{"formula": "tetragonal Ti6AgAu", "sg": "P4/mmm, no. 123", "case": "spin-restricted", "xc": "r²SCAN", "cell volume per atom [A^3/atom]": 16.6}
{"formula": "Cm6WO12", "sg": "R-3", "xc": "r²SCAN", "cell volume per atom [A^3/atom]": 14.8}
{"formula": "NiAs-type CuSn", "xc": "rev-vdW-DF2", "cell volume per atom [A^3/atom]": 19.0, "expt.": "volume 19.33 Å³/atom (diffraction)"}
{"formula": "monoclinic LiGaVO4", "sg": "C2, no. 5", "xc": "r²SCAN", "cell volume per atom [A^3/atom]": 10.1}